Calculated properties

cubic perovskite YAlO3 in Pm-3m; r2SCAN meta-GGA; average volume per atom: 10.0 A^3/atom; vs expt.: YAlO3 (P63/mmc): volume 12.34 Å³/atom (diffraction)
Ba₂ZnBi₂ in Ibam; r2SCAN meta-GGA; calculated energy band gap: 0.38 eV
B2 MnNi in Pm3̄m, +1.2% biaxial strain in the (110) plane; DFT (PBEsol) (remark: not the ground state); electronic DOS in a window of about ±0.4 eV centered on the Fermi energy: 0.834 states/eV per atom; largest on-site spin moment: 3.342 μB
AgIn in Pm-3m; DFT (PBE); electronic DOS in a window of about ±0.2 eV centered on the Fermi energy: 0.395 states/eV per atom; average electron speed at the Fermi level: 12.10 10⁵ m/s; ΔE relative to P4mm: 22.05 meV/atom
Fe₇Pt in Im3̄m; DFT (PBE); calculated energy band gap: 0.00 eV
InCuOTe in Pmm2, at 0.5 GPa; DFT (PBEsol); unit cell dimension a: 3.814 angstrom; unit-cell parameter b: 4.000 angstrom; cell length c: 5.307 angstrom; theoretical density: 6.604 g cm⁻³; mean nearest-neighbour distance: 2.231 angstrom; min. Te–1NN distance: 2.525 angstrom
TiWN₂ in R3̄m; DFT (PBEsol); average volume per atom: 9.7 A^3/atom
SnSi₂Ge₃ in Imm2, +1% uniaxial strain along [001], other dimensions held; DFT (PBEsol) (remark: without LO-TO splitting); ω_max(Γ): 395 cm⁻¹